crystal & space group & experiment & theory & remark & result \\
\hline
CsLiMn$_2$P$_2$ & #129 & - & r²SCAN+rVV10 & - & V/N 21.2 A^3/atom \\
Ti12Mn12N5 & F-43m & - & DFT-r2SCAN & the magnetic order is undecided & largest atomic magnetic moment 2.98 Bohr magnetons; net magnetization 0.24 T; abs(P(E$_F$)) 25 % \\
Mn20Al3C6 & Fm-3m & - & DFT-r2SCAN & - & ΔH$_f$ -0.03 eV/atom \\
CaPtOF$_2$ & #164 & - & DFT-r2SCAN & - & V/N 14.3 A^3/atom \\
CaMg4Zn4P6 & P-3m1 & - & DFT-r2SCAN & - & ΔH$_f$ -0.71 eV/atom \\
Ag2HfTiO5 & Cmm2 & - & DFT-r2SCAN & - & calculated E$_g$ (direct) 0.89 eV \\
ReN$_2$ (rhenium dinitride) & #205 & - & DFT-r2SCAN & - & largest atomic magnetic moment 1.51 Bohr magnetons; net magnetization 0.00 T; energy of the lowest non-ferromagnetic order relative to the ferromagnetic state -21 meV per magnetic atom \\
Fe$_3$O$_4$ (iron(II,III) oxide) & #9 & Fe3O4 (inverse spinel, Fd-3m): saturation magnetisation = 0.603 T (saturation) & r²SCAN+U & - & net magnetization 0.00 T; energy of the lowest non-ferromagnetic order relative to the ferromagnetic state -164 meV per magnetic atom \\
SrY2O4 & P-6 & SrY2O4 (Pnma): volume = 14.58 Å³/atom (diffraction) & DFT-r2SCAN & - & V/N 14.7 A^3/atom \\
Sr3NiPt5 & R-3m & - & DFT-r2SCAN & the magnetic order is undecided & net spin moment 0.06 μ_B/atom \\
Mg$_3$WN$_4$ & #31 & - & DFT-r2SCAN & - & V/N 12.8 A^3/atom \\
CuMoO4 & Cmcm & CuMoO4 (P-1): formation enthalpy = -225 kcal/mol (298 K) & r²SCAN+U & - & ΔH$_f$ -1.51 eV/atom \\
Hf$_3$Te$_5$ & #12 & - & r²SCAN+rVV10 & - & ΔH$_f$ -0.92 eV/atom \\
SbAs & Pnma & SbAs (allemontite, R-3m): density = 6.277 g/cm³ (X-ray cell) & DFT-r2SCAN & - & density 5.70 g/cm³; ΔE vs. competing phases 1 meV atom⁻¹; cohesive energy 2.71 eV/atom \\
BaIn$_2$RuO$_6$ & #12 & - & DFT-r2SCAN & the magnetic order is undecided & largest atomic magnetic moment 1.20 Bohr magnetons; net magnetization 0.14 T; energy of the lowest non-ferromagnetic order relative to the ferromagnetic state 0.0 meV per magnetic atom \\
NiMnO$_3$ & #2 & - & DFT-r2SCAN & - & compression modulus 172 GPa \\
($\bar{1}$11) CsK$_4$BaMg$_8$Ga$_8$(NO)F$_{48}$·2H$_2$O surface & #1 & - & DFT-r2SCAN & may be polar & γ$_{surf}$ 0.60 J/m² \\
Ag$_2$ZnSnS$_3$ & #6 & - & r²SCAN+rVV10 & - & density 5.77 g/cm³; ΔE vs. competing phases 51 meV atom⁻¹; cohesive energy 3.41 eV/atom; electronic density of states at the Fermi level N(E$_F$) 0.12 per eV per atom \\
Ge5Se4S & Pnma & - & r²SCAN+rVV10 & - & V/N 23.2 A^3/atom \\
MnS$_2$ (manganese disulfide) & #137 & MnS2 (Pa-3): ordered moment = 5 μB (for Mn, 4.2 K) & r²SCAN+rVV10 & - & largest atomic magnetic moment 3.09 Bohr magnetons; net magnetization 0.56 T; abs(P(E$_F$)) 100 %; energy of the lowest non-ferromagnetic order relative to the ferromagnetic state 47 meV per magnetic atom \\
MgSc$_2$S$_4$ (magnesium scandium sulfide) & #10 & - & DFT-r2SCAN & - & density 2.84 g/cm³; cohesive energy 5.10 eV/atom \\
CoBr$_2$ (cobalt(II) bromide) & #58 & CoBr2 (P-3m1): cohesive energy = 2.99 eV per atom (heats of formation); CoBr2 (hexagonal, P-3m1): density = 4.91 g/cm³ (298 K) & r²SCAN+rVV10 & - & density 5.22 g/cm³; ΔE vs. competing phases 55 meV atom⁻¹; cohesive energy 3.20 eV/atom \\
YIrB & P21/c & - & DFT-r2SCAN & - & V/N 16.6 A^3/atom \\
Li$_2$AuBi & #62 & - & r²SCAN+D4 & - & shear modulus 21 GPa; Young's modulus (Y) 54 GPa \\